{"formula": "SbIn2Bi3", "sg": "P-6m2", "case": "+1.5% biaxial strain in the (10-10) plane", "xc": "PBE", "cell volume per atom [Å3/atom]": 33}
{"formula": "CuGaOS", "sg": "P3m1", "xc": "PBEsol", "cell volume per atom [Å3/atom]": 15}
{"formula": "Ge2SbGaTe5", "sg": "P3m1", "case": "-0.75% biaxial strain in the (0001) plane", "xc": "rev-vdW-DF2", "cell volume per atom [Å3/atom]": 28}
{"formula": "In2GaBN4", "sg": "Cm", "xc": "PET-OMat-S (machine-learned potential)", "cell volume per atom [Å3/atom]": 12}
{"formula": "Ga3NP2", "sg": "P3m1", "xc": "PET-MAD-S 1.6 (machine-learned potential)", "cell volume per atom [Å3/atom]": 17}
{"formula": "CaVAsO6", "sg": "Cm", "case": "-0.5% biaxial strain in the (001) plane", "xc": "PET-OMAD-S (machine-learned potential)", "cell volume per atom [Å3/atom]": 14}
{"formula": "ordered SnCd0.5Hg0.5Te2", "sg": "Cm", "xc": "PBEsol", "cell volume per atom [Å3/atom]": 31}
{"formula": "Mn2Fe3", "sg": "Fmmm", "case": "-2.4% biaxial strain in the (001) plane", "xc": "MEAM (force field)", "cell volume per atom [Å3/atom]": 12}
{"formula": "PtRu3GeSi3", "sg": "Pm", "xc": "r2SCAN+rVV10", "cell volume per atom [Å3/atom]": 14}
{"formula": "CoNiAl2", "sg": "P2/m", "case": "-0.75% biaxial strain in the (010) plane", "xc": "PBEsol", "cell volume per atom [Å3/atom]": 12}
{"formula": "Zr2Fe", "sg": "I4/mcm", "case": "+1% uniaxial strain along [100]", "xc": "r2SCAN", "cell volume per atom [Å3/atom]": 19, "experimental value": "unstrained Zr2Fe (I4/mcm): volume = 19.01 Å³/atom (diffraction)"}
{"formula": "InGa5PAs5", "sg": "Cm", "case": "-1.5% biaxial strain in the (010) plane", "xc": "PBE+D3(BJ)", "cell volume per atom [Å3/atom]": 23}
{"formula": "La2TiRuO6", "sg": "P4/mmm", "case": "at 2 GPa", "xc": "PBEsol", "cell volume per atom [Å3/atom]": 12}
{"formula": "CuSnO2", "sg": "P4/nmm", "xc": "PBE", "cell volume per atom [Å3/atom]": 17}
{"formula": "ordered Ga0.5In0.5BN2", "sg": "P2/m", "xc": "MACE-MPA-0 (machine-learned potential)", "cell volume per atom [Å3/atom]": 12}
{"formula": "rock-salt AgBr", "sg": "Fm-3m", "xc": "MACE-MPA-0+D3(BJ) (machine-learned potential)", "cell volume per atom [Å3/atom]": 24, "experimental value": "volume = 24.07 Å³/atom (diffraction)"}